Calculations on SrAgAs in P6_3/mmc, No. 194 with r2SCAN (remark: doubtful: the gap is so narrow that the bands may be crossed or inverted) yield a calculated band gap of 0.09 eV.

Calculations on GeSi7 in Pmm2, No. 25 with GFN1-xTB (tight binding) yield a calculated band gap of 0.32 eV.

When IrGe (Pnma) is measured, the band gap is 0 eV (a metal, no gap). Calculations on IrGe in Pnma with r2SCAN yield a calculated band gap of 0.00 eV.

With PBE, we obtain for Li2PdO2 in Immm, No. 71 a calculated band gap of 1.17 eV.